| Formula | Space group | System | expt. | Theory | Remark | Result |
|---|---|---|---|---|---|---|
| orthorhombic WMoCSi | Pmm2, orthorhombic | - | - | DFT (PBEsol) | - | N(E) within ~0.2 eV of E_F 0.461 states/eV per atom; average electron speed at the Fermi level 3.975 10⁵ m/s; Voigt–Reuss–Hill shear modulus 114.5 GPa; isotropic Young's modulus in the Voigt–Reuss–Hill (VRH) scheme 300.2 GPa; isotropically averaged Drude plasma energy 4.320 eV; direction-averaged ρλ 12.72 10⁻¹⁶ Ω m² |
| tetragonal ZrAu2 | I4/mmm, tetragonal | - | - | DFT (PBE) | - | N(E) within ~0.2 eV of E_F 0.587 states/eV per atom; average electron speed at the Fermi level 2.422 10⁵ m/s |
| B32 LiGa | - | -3% (001) biaxial strain | - | DFT (r2SCAN) | doubtful | N(E) within ~0.2 eV of E_F 0.088 states/eV per atom |
| cubic Li2RhAl | F-43m, cubic | constrained to the Li2RhGa lattice | - | DFT (LDA) | - | N(E) within ~0.2 eV of E_F 0.319 states/eV per atom; average electron speed at the Fermi level 7.991 10⁵ m/s |
| AlMo | Cmmm | - | - | DFT (LDA) | - | N(E) within ~0.2 eV of E_F 0.550 states/eV per atom; average electron speed at the Fermi level 6.397 10⁵ m/s |
| C54 TiSi2 | Fddd | at 4 GPa | TiSi2 (Fddd) at ambient pressure: plasma energy = 4.2 eV (Drude fit to optical constants) | DFT (PBEsol) | - | N(E) within ~0.2 eV of E_F 0.356 states/eV per atom; isotropically averaged Drude plasma energy 5.221 eV; direction-averaged ρλ 11.99 10⁻¹⁶ Ω m² |
| hexagonal Au2InSn | P-6m2, hexagonal | - | - | DFT (r2SCAN) | - | N(E) within ~0.2 eV of E_F 0.295 states/eV per atom; average electron speed at the Fermi level 10.89 10⁵ m/s |
| B2 cobalt aluminide | - | ε_[110] = +0.75%, uniaxial | - | DFT (PBEsol) | - | N(E) within ~0.2 eV of E_F 0.407 states/eV per atom; isotropically averaged Drude plasma energy 4.029 eV; direction-averaged ρλ 17.09 10⁻¹⁶ Ω m²; energy relative to the unstrained structure 0.649 meV atom⁻¹; longitudinal stress in uniaxial tension (+) or compression (−) 2.411 GPa |
| cubic aluminum (Al) | Fm-3m, cubic | - | plasma energy = 14.76 eV (Drude fit to measurements, epsilon infinity taken as 1), product of resistivity and mean free path = 7.6 10⁻¹⁶ Ω m² (single crystal, by Fuchs' model, residual resistivity against thickness) | DFT (r2SCAN) | - | N(E) within ~0.2 eV of E_F 0.367 states/eV per atom; average electron speed at the Fermi level 14.91 10⁵ m/s; isotropically averaged Drude plasma energy 12.33 eV; direction-averaged ρλ 5.406 10⁻¹⁶ Ω m² |
| hexagonal yttrium monotelluride (YTe) | P-6m2, hexagonal | - | - | DFT (PBE) | - | N(E) within ~0.2 eV of E_F 1.326 states/eV per atom; average electron speed at the Fermi level 2.760 10⁵ m/s |
| hexagonal aluminum diboride (AlB2) | P6/mmm, hexagonal | - | - | PW91 | - | N(E) within ~0.2 eV of E_F 0.124 states/eV per atom |
| NiAs-type ScTe | P63/mmc | - | - | DFT (r2SCAN) | - | N(E) within ~0.2 eV of E_F 0.745 states/eV per atom; average electron speed at the Fermi level 3.017 10⁵ m/s; Voigt–Reuss–Hill shear modulus 37.56 GPa; isotropic Young's modulus in the Voigt–Reuss–Hill (VRH) scheme 94.99 GPa; second-order elastic constant C11 97.58 GPa; second-order elastic constant C12 35.24 GPa |
| BaSi | Cmcm | on the lattice of SrSi | - | DFT (PBE) | doubtful | N(E) within ~0.2 eV of E_F 0.238 states/eV per atom |
| tetragonal calcium disilicide (CaSi2) | I4/mmm, tetragonal | - | - | DFT (PBE) | - | N(E) within ~0.2 eV of E_F 0.414 states/eV per atom; average electron speed at the Fermi level 6.340 10⁵ m/s |
| trigonal SrAl2Si2 | P-3m1, trigonal | - | - | DFT (PBEsol) | - | N(E) within ~0.2 eV of E_F 0.151 states/eV per atom; isotropically averaged Drude plasma energy 2.077 eV; c-axis Drude plasma frequency 1.401 eV; direction-averaged ρλ 58.03 10⁻¹⁶ Ω m²; bulk resistivity × MFP, basal plane 48.02 10⁻¹⁶ Ω m²; ρ_0λ along c 99.49 10⁻¹⁶ Ω m² |
| A15 V3Ir | - | - | - | DFT (r2SCAN) | - | N(E) within ~0.2 eV of E_F 0.506 states/eV per atom |
| rock-salt zirconium nitride | Fm-3m, cubic | - | ZrN (Fm-3m): plasma energy = 8.07 eV (film, 295 K, Drude-Lorentz fit to published optical spectra) | DFT (r2SCAN) | - | N(E) within ~0.2 eV of E_F 0.324 states/eV per atom; average electron speed at the Fermi level 10.46 10⁵ m/s; isotropically averaged Drude plasma energy 8.913 eV; direction-averaged ρλ 6.665 10⁻¹⁶ Ω m² |
| hexagonal HfTi2NbN4 | P-6m2, hexagonal | constrained to the HfZr2NbN4 lattice | - | WC | - | N(E) within ~0.2 eV of E_F 0.473 states/eV per atom |
| trigonal Hf2NbCN2 | P3m1, trigonal | constrained to the Hf2ZrCN2 lattice | - | DFT (LDA) | - | N(E) within ~0.2 eV of E_F 0.307 states/eV per atom |
| B2 ScRu | Pm-3m, cubic | - | - | AM05 | - | N(E) within ~0.2 eV of E_F 0.907 states/eV per atom; average electron speed at the Fermi level 5.270 10⁵ m/s |
| orthorhombic nickel monoboride (NiB) | Cmcm, orthorhombic | +3% (001) biaxial strain | - | WC | - | N(E) within ~0.2 eV of E_F 0.306 states/eV per atom; average electron speed at the Fermi level 4.346 10⁵ m/s; energy relative to the unstrained structure 17.49 meV atom⁻¹; ⟨σ_∥⟩ (tension positive) 11.29 GPa |
| rutile-type rhodium dioxide | - | - | - | DFT (PBE) | - | N(E) within ~0.2 eV of E_F 0.601 states/eV per atom |
| cubic Li2AuSn | F-43m, cubic | under 4 GPa pressure | - | WC | - | N(E) within ~0.2 eV of E_F 0.238 states/eV per atom; average electron speed at the Fermi level 10.92 10⁵ m/s |
| A15 Nb3Sb | - | under 9 GPa pressure | - | WC | doubtful | N(E) within ~0.2 eV of E_F 0.453 states/eV per atom |
| TiTaGe2 | Pmmm | - | - | DFT (PBE) | - | N(E) within ~0.2 eV of E_F 0.742 states/eV per atom; average electron speed at the Fermi level 3.844 10⁵ m/s |
| CaCu5-type LaCu5 | - | - | - | DFT (r2SCAN) | - | N(E) within ~0.2 eV of E_F 0.639 states/eV per atom |
| tetragonal Al3Ag | P4/mmm, tetragonal | constrained to the Ru3Ag lattice | - | DFT (PBEsol) | doubtful | N(E) within ~0.2 eV of E_F 0.296 states/eV per atom; average electron speed at the Fermi level 9.562 10⁵ m/s |
| TiCuAl2 | P-6m2 | - | - | DFT (PBEsol) | - | N(E) within ~0.2 eV of E_F 0.449 states/eV per atom; average electron speed at the Fermi level 3.971 10⁵ m/s; Voigt–Reuss–Hill shear modulus 73.78 GPa; isotropic Young's modulus in the Voigt–Reuss–Hill (VRH) scheme 183.2 GPa; second-order elastic constant C11 187.2 GPa; second-order elastic constant C12 71.09 GPa |
| tetragonal CaPd2As2 | I4/mmm, tetragonal | - | - | DFT (r2SCAN) | - | N(E) within ~0.2 eV of E_F 0.363 states/eV per atom |
| trigonal AuGaPAs | P3m1, trigonal | - | - | PW91 | - | N(E) within ~0.2 eV of E_F 0.555 states/eV per atom; average electron speed at the Fermi level 5.335 10⁵ m/s |
| B2 RuAl | Pm-3m | - | - | DFT (PBEsol) | - | N(E) within ~0.2 eV of E_F 0.772 states/eV per atom; average electron speed at the Fermi level 5.696 10⁵ m/s; isotropically averaged Drude plasma energy 7.871 eV; direction-averaged ρλ 5.542 10⁻¹⁶ Ω m² |
| tetragonal AuInBi | P4/nmm, tetragonal | constrained to the AuInSb lattice | - | DFT (PBEsol) | - | N(E) within ~0.2 eV of E_F 0.378 states/eV per atom |